Computed values

We ran SevenNet-0+D3(BJ) (machine-learned potential) on RbKBi2O4 [C2] and found that its K0 is 27 GPa.

We ran GLLB-SC on spinel Sn₃N₄ and found that its calculated smallest direct gap is 1.424 eV. Measurements on it find a band gap of 1.6 eV (powder, soft X-ray absorption and emission spectroscopy).